Simulation summary

BrCl [P-1] by r2SCAN+rVV10 -> calculated band-gap energy 0.76 eV
RbV₂Br₇ [I4₁/amd, #141] by r2SCAN+U+rVV10 -> calculated band-gap energy 0.90 eV
SrCu2Te2 [P-3m1] by r²SCAN -> calculated band-gap energy 1.18 eV
calcium metaborate (CaB₂O₄) [I-4, #82] by HSE06 -> calculated band-gap energy 8.72 eV
CsLuSiS₄ [C2/m, #12] by HSEsol -> calculated band-gap energy 3.47 eV
Ba₃Ti₃O₆(BO₃)₂ [P-62m, #189] by HSE06 -> calculated band-gap energy 3.73 eV
BaZnSbH [P4/nmm], no spin by PBE -> calculated band-gap energy 0.00 eV
NaLaSe₂ [R-3m, #166] by HSE06 -> calculated band-gap energy 2.81 eV
cubic barium stannate by HSE06 -> calculated band-gap energy 2.61 eV [experiment: band gap = 2.99 eV (cubic perovskite, single crystal, 300 K, optical absorption)]
ScTeI [Pmmn] by rev-vdW-DF2 -> calculated band-gap energy 0.58 eV
CaCoTc2O6 [Pc] by r2SCAN+U -> calculated band-gap energy 1.26 eV
ScMnH4 [P4/mmm], no spin by r²SCAN -> calculated band-gap energy 0.00 eV
NaLu₂TaO₆ [R3, #146] by HSE06 -> calculated band-gap energy 5.66 eV
Th3Ni2PdIn3 [P-62m], no spin by r²SCAN -> calculated band-gap energy 0.00 eV
Ba₂Mg₃CdAs₄ [C222, #21] by HSE06 -> calculated band-gap energy 1.07 eV
LiLa3SiS7 [P63] by HSE06 -> calculated band-gap energy 2.77 eV
Cs₂PbCdF₆ [Fm-3m, #225] by HSE06 -> calculated band-gap energy 5.21 eV
delafossite LuAgO₂ [R-3m, #166] by HSE06 -> calculated band-gap energy 3.51 eV
Ti₃In [Pmmn, #59] by r²SCAN -> calculated band-gap energy 0.00 eV
Sr₂SiB₂O₇ [P-42₁m, #113] by HSE06 -> calculated band-gap energy 6.92 eV
CsKPtAs2 [Cmcm] by HSE06 -> calculated band-gap energy 1.52 eV
LiLa2VO6 [P21/c] by HSE06 -> calculated band-gap energy 3.27 eV
Pt₅Al₂Si [Pbam, #55] by PBE -> calculated band-gap energy 0.00 eV
NaZnPSe₄ [I-4, #82] by r2SCAN+rVV10 -> calculated band-gap energy 2.28 eV
Rb2Ba2Sr2W2O11 [C2] by r²SCAN -> calculated band-gap energy 3.45 eV
Pd₃S₄Br₂ [C2/m, #12] by DD-r2SCANH with spin-orbit coupling -> calculated band-gap energy 1.05 eV
NaCu₂AlP₂ [Ibam, #72] by vdW-DF3-opt2 -> calculated band-gap energy 0.86 eV
BaSc₂OF₆ [Cmmm, #65] by r²SCAN -> calculated band-gap energy 5.45 eV
strontium disulfide (SrS₂) [I4/mcm, #140] by DD-r2SCANH with spin-orbit coupling -> calculated band-gap energy 2.95 eV [experiment: SrS2 (C2/c): band gap = 2.47 eV (nanostructure, diffuse reflectance)]
lanthanum pentaphosphide (LaP₅) [P2₁/m, #11], start: r²SCAN by GW (G₀W₀@r2SCAN) -> calculated band-gap energy 0.42 eV
Rb2MgSiS4 [I-42d] by HSE06 -> calculated band-gap energy 3.41 eV
NaIrSi₃ [I4mm, #107] by r²SCAN -> calculated band-gap energy 0.00 eV